Computed values

tetragonal I4 In1 K3 [I4/mmm]
functional: HSE
theoretical band gap: 2.8 eV

K2TeO4 [I4/mmm]
functional: TM
volume: 15 Å³ per atom
experiment: K2TeO4 (Pnma): volume = 18.52 Å³/atom (diffraction)

trigonal C3 Hf1 Ta2 [P3̄m1]
functional: GGA-PBEsol
lowest optical phonon at the zone centre (negative if imaginary): 83.42 cm⁻¹

orthorhombic Ca2 S1 Se2 Sr1 [Immm], under biaxial strain of -3.6% in the (001) plane
functional: GGA-PBEsol
energy relative to the unstrained cell: 24.11 meV/atom
mean in-plane stress, positive in tension: -4.405 GPa

monoclinic Au2 Bi2 Cs1 K2 Rb1 [Pm]
functional: mBEEF
remark: doubtful
hole mass (harmonic mean over directions): 1.521 m_e

monoclinic Ag2 Cd1 Ge1 Se2 Te2 [C2]
functional: r²SCAN+SOC
remark: doubtful: it includes the strain energy of another functional's geometry
energy of mixing from Ag2CdGeTe4 and Ag2CdGeSe4 in the I-42m structure: 5.961 meV/atom

trigonal Ga2 Gd1 Sr1 Zn2 [P3̄m1]
functional: HISS
volume: 23 Å³ per atom

cubic Ir1 Li1 Si1 Zr1 [F4̄3m]
functional: PET-OMat-S (machine-learned potential)
remark: without LO-TO splitting
highest zone-center phonon frequency: 407 cm⁻¹